First-principles data

Q: What does GW (G0W0@HSE06) give for PbSn4O9 (C2)?
A: The calculated energy gap is 4.6 eV.

Q: What does r²SCAN+rVV10 give for niobium manganese telluride (NbMn2Te6) (C2/m) (-0.8% biaxial strain in the (010) plane)?
A: The D(E) averaged from about 0.2 eV below to about 0.2 eV above E_F is 0.577 states/eV per atom, the spin polarization near the Fermi level is 5.20 % and the maximum atom-resolved spin moment is 3.317 μ_B.

Q: What does r2SCAN meta-GGA give for Al2CoSO8 (Cmmm) (+1.6% biaxial strain in the (001) plane)?
A: The maximum atom-resolved spin moment is 0.774 μ_B and the average in-plane normal stress (+ tensile, − compressive) is 6.680 GPa.

Q: What does HSE06+BSE give for calcium oxide (CaO2) (Pa-3)?
A: The E_b (lowest direct exciton) is 2.747 eV, the optical gap (lowest bright exciton) is 3.077 eV and the n(589 nm) with excitonic effects is 1.824.
In the lab, CaO2 (tetragonal, I4/mmm) shows a refractive index of 1.895 (at 589 nm).

Task: estimate the GGA-PBEsol result for Mn7Pd9 (I4/mmm) (+1.2% biaxial strain in the (110) plane) (remark: not the ground state).
Answer: D(E) averaged from about 0.4 eV below to about 0.4 eV above E_F 0.485 states/eV per atom, spin polarization near the Fermi level -21.05 %, maximum atom-resolved spin moment 3.910 μ_B, strain energy 2.913 meV/atom and average in-plane normal stress (+ tensile, − compressive) 2.851 GPa

Q: What does vdW-DF-cx give for Heusler AlCo2Nb (-1.5% uniaxial strain along [001], other dimensions held)?
A: The D(E) averaged from about 0.2 eV below to about 0.2 eV above E_F is 0.435 states/eV per atom, the average band velocity magnitude at E_F is 2.756 10⁵ m/s, the spin polarization near the Fermi level is 25.60 % and the maximum atom-resolved spin moment is 0.981 μ_B.
Measurements on unstrained AlCo2Nb (Fm-3m) find an ordered moment of 0.67 μB (for Co).

Q: What does HSE06 hybrid DFT give for TiSeO (P3_1) (on the lattice of GeSeO)?
A: The calculated minimum direct band gap is 2.263 eV and the hole effective mass (harmonic mean over directions) is 0.990 m_0.

Q: What does MACE-MPA-0 (machine-learned potential) give for HgMg6Te7 (I-4m2)?
A: The frequency of the lowest Γ-point optical mode (negative values denote imaginary frequencies) is 21.95 cm-1.

Q: What does r2SCAN meta-GGA give for 2H-ScCuO2 (P63/mmc) (-0.75% uniaxial strain along [0001])?
A: The average volume per atom is 13 Å³ per atom.
Experiment gives unstrained ScCuO2 (P63/mmc) a volume of 12.79 Å³/atom (250 K, diffraction).

Task: estimate the PET-MAD-S 1.6 (machine-learned potential) result for Ba2ZnSeO6 (R-3m).
Answer: frequency of the lowest Γ-point optical mode (negative values denote imaginary frequencies) 60.32 cm-1

Task: estimate the rigid-ion Morse (force field) result for barium cobalt oxide (BaCoO2) (Cmme) (+1.5% biaxial strain in the (010) plane).
Answer: strain energy 4.302 meV/atom and average in-plane normal stress (+ tensile, − compressive) 2.929 GPa

Task: estimate the WC result for calcium palladium gallium germanide (Ca3PdGa3Ge2) (P-62m) (+3% biaxial strain in the (0001) plane).
Answer: D(E) averaged from about 0.2 eV below to about 0.2 eV above E_F 0.315 states/eV per atom

Q: What does MACE-MPA-0 (machine-learned potential) give for magnesium cadmium zinc oxide (MgCd2Zn2O5) (C222)?
A: The formation energy per atom is -1.6 eV per atom.

Q: What does DFT-LDA give for neptunium ruthenium silicide (NpRu2Si2) (I4/mmm)?
A: The D(E) averaged from about 0.2 eV below to about 0.2 eV above E_F is 2.287 states/eV per atom, the spin polarization near the Fermi level is 75.15 % and the maximum atom-resolved spin moment is 3.278 μ_B.
Experimentally, it has an ordered moment of 1.5 μB (for Np).

Q: What does r2SCAN meta-GGA give for scandium cobalt indium germanide (Sc3CoIn3Ge2) (P-62m)?
A: The D(E) averaged from about 0.2 eV below to about 0.2 eV above E_F is 0.359 states/eV per atom, the shear modulus (VRH average) is 58.73 GPa, the aggregate Young's modulus Y (VRH) is 145.8 GPa, the C11 is 166.4 GPa, the C12 is 62.27 GPa and the C13 is 59.05 GPa.

Q: What does DFT-LDA give for Cu2Ge (P4/nmm)?
A: The formation energy per atom is 0.0 eV per atom.

Q: What does PET-OMat-S (machine-learned potential) give for matlockite-type BaFBr (P4/nmm)?
A: The frequency of the lowest Γ-point optical mode (negative values denote imaginary frequencies) is 69.82 cm-1.

Task: estimate the r2SCAN meta-GGA result for Zn3HgS3Te (P3m1).
Answer: unit cell dimension a 4.026 Å, c-axis lattice parameter 13.29 Å, density ρ 5.522 g/cm^3 and mean distance to the closest neighbouring atom 2.405 Å

Q: What does LAK give for strontium lanthanum ruthenium oxide (SrLa2RuO6) (R-3)?
A: The calculated energy gap is 0.8 eV.

Q: What does TASK give for vanadium zirconium sulfide (V4ZrS10) (P-3m1) (-3% biaxial strain in the (0001) plane)?
A: The D(E) averaged from about 0.4 eV below to about 0.4 eV above E_F is 0.391 states/eV per atom, the spin polarization near the Fermi level is 84.61 % and the maximum atom-resolved spin moment is 1.332 μ_B.

Task: estimate the HSE06 hybrid DFT result for ZnSnSb2 (I-42d) (+1.6% uniaxial strain along [110]).
Answer: calculated energy gap 0.4 eV
When unstrained ZnSnSb2 (chalcopyrite, I-42d) is measured, the band gap is 0.4 eV.

Task: estimate the r2SCAN meta-GGA result for NbTiGe2Si2 (F222).
Answer: Debye temperature Θ_D from the average sound velocity 571.2 K

Task: estimate the N12 result for strontium indium gallium oxide (SrInGaO4) (Imma) (on the lattice of BaInGaO4).
Answer: calculated minimum direct band gap 1.781 eV

Task: estimate the GGA-PBEsol result for potassium tantalum niobium oxide (K2TaNbO6) (Cm) (-1% uniaxial strain along [001]).
Answer: m_e* 0.44 m_0